Simulation summary

LaFeGa5 (space group P4/mmm) by r2SCAN (remark: not the ground state; doubtful) -> volume 18.6 Å³ per atom
ZrSi2C3 (space group Imm2) by r2SCAN (remark: without LO-TO splitting) -> highest zone-center phonon frequency 798 cm⁻¹
CaAuZn3 (space group I4mm) by PBEsol -> formation energy -0.36 eV per atom
tetragonal scheelite BiVO4 (space group I41/a), -1.5% biaxial strain in the (110) plane by PBEsol (remark: without LO-TO splitting) -> highest zone-center phonon frequency 815 cm⁻¹ [measured: unstrained BiVO4 (monoclinic scheelite (clinobisvanite), C2/c): highest zone-centre phonon 826 cm⁻¹ (powder, Raman spectroscopy)]
LuGaNb2O8 (space group Cm) by r2SCAN -> calculated smallest direct gap 3.997 eV
WAu5 (space group P2/m) by r2SCAN+D3(BJ) (remark: doubtful: the cells may be in different spin or electronic states, so their differences needn't come from the stated change) -> volume 16.9 Å³ per atom
L12 TiPt3 (space group Pm-3m), -1% uniaxial strain along [111] by PET-OMat-S (machine-learned potential) -> volume 15.3 Å³ per atom [measured: unstrained TiPt3 (Pm-3m): volume 14.80 Å³/atom (diffraction)]
MgCd2Hg2Se5 (space group I-4m2), -2.4% uniaxial strain along [110] by PBEsol -> lowest optical phonon at the zone centre (negative if imaginary) 19.06 cm⁻¹